| formula | symmetry | system | method | remark | atomic volume [Å3/atom] | expt. |
|---|---|---|---|---|---|---|
| monoclinic gallium(III) sulfide | - | - | HSE | - | 22.0 | volume = 21.34 Å³/atom (294 K, diffraction) |
| TiNiPt2AlGa | No. 25 | Pmm2 atomic arrangement with 50% mixed pairs | r²SCAN | - | 14.2 | - |
| Mn5Mo2 | No. 139 | - | HSE | doubtful | 16.9 | - |
| Pb4CdS2Se3 | No. 166 | - | GGA-PBEsol | - | 26.0 | - |
| MoPtCo | No. 11 | - | GGA-PBEsol | - | 13.4 | - |
| Zn2SnGeAsSb3 | No. 1 | - | CHGNet 0.3.0 (machine-learned potential) | - | 29.1 | - |
| CoTiCl6 | No. 148 | - | HSE | - | 22.4 | - |
| carbon dioxide (CO2) | No. 136 | - | LDA | - | 12.3 | CO2 (Pa-3): volume = 14.82 Å³/atom (150 K, diffraction) |
| LiZrPdAl | No. 215 | - | GGA-PBEsol | - | 15.9 | - |
| BaRu2Ge2 | No. 70 | under an applied pressure of 4.5 GPa | BEEF-vdW | - | 21.2 | - |
| VIr3Ga2 | No. 123 | under an applied pressure of 5 GPa | r2SCAN-L | - | 13.8 | - |
| Ta3MoSe8 | Imm2 | +0.5% uniaxial strain along [100] | r2SCAN+D3(BJ) | - | 21.9 | - |
| H2V2O5 | No. 12 | -2.4% (001) biaxial strain | r²SCAN | - | 8.9 | - |
| ZrW2TiC4 | C2/m | +0.8% biaxial strain in the (001) plane | GGA-PBEsol | - | 10.8 | - |
| TaW4MoAs6 | No. 156 | +1.6% uniaxial deformation along [0001] | r²SCAN | - | 17.6 | - |
| rutile magnesium fluoride | No. 136 | +2% (110) biaxial strain | LDA | - | 11.1 | unstrained MgF2 (P42/mnm): volume = 10.87 Å³/atom (diffraction) |
| SrPd2GaAl | No. 119 | - | HSE | - | 20.4 | - |
| CaAu2Si2 | No. 139 | - | r²SCAN | - | 18.9 | volume = 18.70 Å³/atom (diffraction) |
| Y3Ru2Pb | No. 123 | - | HSE12s+SOC | - | 22.2 | - |
| Mn2GeSe4 | I-42m | -1.6% uniaxial strain along [001] | MACE-MPA-0 (machine-learned potential) | - | 26.4 | unstrained Mn2GeSe4 (Pnma): volume = 23.35 Å³/atom (diffraction) |
| CdHg3S4 | No. 160 | -1.2% uniaxial deformation along [11-20] | GGA-PBEsol | - | 25.3 | - |
| HfZr7 | No. 71 | +1.2% (100) biaxial strain | PET-OMAD-S (machine-learned potential) | - | 22.5 | - |
| magnesium thioaluminate (MgAl2S4) | No. 166 | - | r2SCAN+D3(BJ) | - | 20.3 | MgAl2S4 (Pnma): volume = 19.10 Å³/atom (diffraction) |
| Hf4NiGaN2 | P-6m2 | - | BEEF-vdW | - | 15.1 | - |
| W5Mo | P4/mmm | - | GGA-PBEsol | - | 15.7 | - |
| Ta2InSe2S2 | Cm | - | GGA-PBEsol | - | 22.4 | - |
| Nb2CoSi3 | Cmmm | - | r²SCAN | - | 14.0 | - |
| BaTa2Se2S4 | No. 8 | - | MACE-MPA-0 (machine-learned potential) | - | 28.4 | - |
| CrV2WN4 | No. 187 | P-6m2 atomic arrangement with 9% mixed pairs | SevenNet-0 (machine-learned potential) | - | 9.1 | - |
| Y2Pt3PdSn2 | No. 156 | - | r²SCAN | - | 20.2 | - |
| lanthanum hexaboride (LaB6) | No. 221 | - | LDA | - | 9.9 | volume = 10.26 Å³/atom (diffraction) |
| Y3PSb2 | No. 164 | -0.75% (0001) biaxial strain | PET-OMAD-S (machine-learned potential) | - | 26.0 | - |